Calculated properties

DFT (PBEsol) run on WN (P63mc) finished: atomic volume = 10 Å³ per atom; vs lab value: WN (P-6m2): volume = 10.23 Å³/atom (diffraction)
MS2 run on Cd3Zn3S5Se (P3m1) (remark: doubtful: it includes the strain energy of another functional's geometry) finished: formation energy from the elements = -0.7 eV atom⁻¹
DFT (PBEsol) run on PdCo (R-3m) (remark: not the ground state) finished: atomic volume = 13 Å³ per atom
DFT (PBE) run on Ga₂CS (P3m1, No. 156), +1% biaxial strain in the (0001) plane finished: atomic volume = 17 Å³ per atom
DFT (PBE) run on Bi2GaSbTe6, sheet finished: VBM depth below vacuum = 5.1 eV
DFT (PBE) run on yttrium niobium oxide (YNbO₄) (P2₁, No. 4), -1.6% biaxial strain in the (100) plane finished: calculated direct band gap = 2.750 eV; vs lab value: unstrained YNbO4 (C2/c): band gap = 4.1 eV (powder, absorption edge and luminescence excitation)
PET-OMAD-S (machine-learned potential) run on Mg6Se5Te (R3) finished: formation energy from the elements = -1.1 eV atom⁻¹
PBE+U run on CaPbTi2O6 (Pmm2) (remark: doubtful) finished: electron band mass = 0.95 m_0